Calculated properties

When rock-salt CsF in Fm-3m is calculated with PET-MAD-S 1.6 (machine-learned potential), the average volume per atom is 27.2 Å3/atom. In experiments on CsF (Fm-3m), the volume is 27.11 Å³/atom (diffraction).
We ran LDA on the (110) facet of L10 CoNi (film 6.9 angstroms in thickness) and found that its net magnetic moment μ is 1.19 μB per atom.
When NbVO5 in Pmn21 is calculated with PBE, the formation energy per atom is -2.48 eV atom⁻¹.
We ran HSE03 on a neutral Zn vacancy in Zn2SiO4 in I-42d (28-atom cell) and found that its calculated width of the largest electronic gap close to EF is 3.977 eV, its calculated highest occupied to lowest unoccupied eigenvalue gap is 0.055 eV, its net spin magnetisation per cell is 2 μB and its maximum site-projected spin moment is 0.279 μB. In the lab, undoped Zn2SiO4 (willemite, R-3) shows a band gap of 5.4 eV.
We ran PBEsol on a V_{Ge}^{0} center (site 2 of 3) in monoclinic Si5C2Ge3 in Cm, No. 8 (30-atom simulation cell) and found that its density of states within about 0.4 eV of the Fermi energy is 0.192 states/eV per atom.
When barite-type KO4Cl is calculated with HSE06@PBE, the calculated minimum direct energy gap is 7.896 eV. Measurements on it find a band gap of 6.0 eV (approximate value).
We ran PET-OMat-S (machine-learned potential) on monoclinic In6As2SbP3 in Cm, No. 8 and found that its formation energy per atom is 0.00 eV atom⁻¹.
We ran LDA on tetragonal WMoAgAl5 in P4/mmm, No. 123 (remark: doubtful: the average over energy may be far from the value at the Fermi level itself, and can even change the other way) and found that its density of states within about 0.4 eV of the Fermi energy is 0.249 states/eV per atom.
When a P_{As} center (site 2 of 3) in trigonal InAl5As6 in P-3m1, No. 164 (1 out of 18) is calculated with PBE, the unit-cell edge length a is 3.824 Å, the unit cell dimension c is 18.40 Å, the mean dopant–neighbour distance over the 6 closest atoms is 2.586 Å and the change in average atomic volume is -0.742 %.
We ran PBEsol on tetragonal Sn2ZrTiO6 in P4mm, No. 99 and found that its calculated band gap is 1.47 eV.
When a nanosheet of trigonal HfSSe in P3m1, No. 156 (3 monolayers) is calculated with PBE+D3(BJ), the ionization energy is 5.67 eV.
When monoclinic SrZrNb2O8 in C2, No. 5 is calculated with MACE-MPA-0 (machine-learned potential), the formation energy per atom is -3.02 eV atom⁻¹.
When a nanosheet of monoclinic BiSbTe3 in C2/m, No. 12 (1 layer thick) is calculated with vdW-DF-cx, the EA is 4.38 eV.
We ran PET-OMAD-S+D3(BJ) (machine-learned potential) on Ga5As4Sb in Cm and found that its formation energy per atom is -0.22 eV atom⁻¹.
When the (11-20) surface of CdSnP2 in P3m1 (6.2 Å film) is calculated with WC, the ionization energy is 5.25 eV.
We ran PBEsol on a neutral In vacancy in InGa2AlO6 in R3 (40-atom cell, from the pure elements) (remark: doubtful: it includes the strain energy of another functional's geometry) and found that its E_f is 8.44 eV.
When tetragonal Co5Pd3N2 in I4/mmm, No. 139 is calculated with PET-OMat-S (machine-learned potential), the average volume per atom is 11.5 Å3/atom.
When a (11-20)-oriented slab of InAlN2 (approximately 8 Å thick, indexed in the ordered unit cell, with Sc on the outermost In sites) is calculated with PBE, the EA is 2.23 eV.
When a V_{O}^{0} center (site 4 of 4) in orthorhombic ZrHf3O8 in Pmmm, No. 47 (supercell size: 24 atoms, reference: pure elements) is calculated with AM05, the E_f is 7.16 eV.
We ran WC on a neutral Hf-on-Ti antisite (site 2 of 2) in HfTi2VO8 in Pm (24-atom cell) and found that its net spin magnetisation per cell is 2 μB and its maximum site-projected spin moment is 0.965 μB.
When orthorhombic AuSn2Sb2 in Aea2, No. 41 is calculated with PBEsol, the average volume per atom is 25.4 Å3/atom.
When the (100) facet of orthorhombic In2AlN3 in Cmc2_1, No. 36 (film 5.1 angstroms in thickness) is calculated with PET-MAD-S 1.6 (machine-learned potential), the surface energy is 1.69 J/m².
We ran PBE on a V_{Hg}^{0} center (next to 1 S and 3 Se) in trigonal Hg2Zn2S3Se in P3m1, No. 156 (supercell size: 32 atoms, reference: pure elements) (remark: doubtful: it includes the strain energy of another functional's geometry) and found that its E_f is 0.47 eV.
When a (100)-oriented slab of Pt2GeSi (film thickness ca. 7 Å, Miller indices {110} referred to the underlying tetragonal lattice) is calculated with SCAN, the density of states within about 0.2 eV of the Fermi energy is 0.236 states/eV per atom.